DFT results

crystal  space group  case  functional  remark  result  experiment
CoPt5Zn4  P4/mmm  +0.5% biaxial strain in the (001) plane  DFT (r2SCAN)  -  electronic DOS in a window of about ±0.2 eV centered on the Fermi energy 0.322 states/eV per atom; spin polarisation in the vicinity of the Fermi level -30.77 %; highest spin moment of any atom 2.245 Bohr magnetons; strain energy 0.534 meV/atom; avg. in-plane stress (+ = tension) 1.207 GPa  -
hexagonal MoAu5  P-62m  -  DFT (r2SCAN)  -  electronic DOS in a window of about ±0.2 eV centered on the Fermi energy 0.406 states/eV per atom; spin polarisation in the vicinity of the Fermi level 7.35 %; highest spin moment of any atom 1.078 Bohr magnetons  -
monoclinic Ni2CuAl  P2/m  -  OFR2  -  ΔH_f -0.26 eV/atom  Ni2CuAl (alloy, Pm-3m): formation enthalpy = -155.6 kJ/mol (high-temperature direct reaction calorimetry)
trigonal B6P3AsSb2  P3m1  -  PET-MAD-S 1.6 (machine-learned potential)  -  B_0 140 GPa  -
tetragonal sulfur  I4/mmm  -  HISS  -  calculated E_gap 0.00 eV  S (Fddd): band gap = 2.6 eV (300 K)
orthorhombic Fe2Co3MnNi2  Cmmm  -  DFT-PBEsol  not the ground state  ΔH_f 0.03 eV/atom  -
FePSe4  C2/m  -  PBEsol+SOC  -  magnetization M 0.16 μB per atom  -
monoclinic In4AlPAs4  Cm  +2% biaxial strain parallel to (001)  DFT (r2SCAN)  -  cell length a 14.30 angstrom; unit-cell parameter b 4.303 angstrom; c 10.34 angstrom; ρ_calc 4.981 g/cc; average nearest-neighbor distance 2.565 angstrom; minimum first-shell distance around P 2.473 angstrom  -
tetragonal MnNi2In3  P4/mmm  -  DFT (r2SCAN)  -  ΔH_f -0.08 eV/atom  -
21H-SiC  P3m1  +1.5% biaxial strain in the (0001) plane  DFT (r2SCAN)  without LO-TO splitting  maximum zone-center phonon frequency (no LO-TO splitting) 959 cm^-1  unstrained SiC (3-layer polytype, F-43m): highest zone-centre phonon = 795 cm⁻¹ (Raman)
monoclinic Lu6Te2S  C2/m  -  MS0  -  calculated E_gap 0.00 eV  -
trigonal MgCdBe2Te4  P3m1  -  r2SCAN+D3(BJ)  -  volume per atom 27.7 Å³/atom  -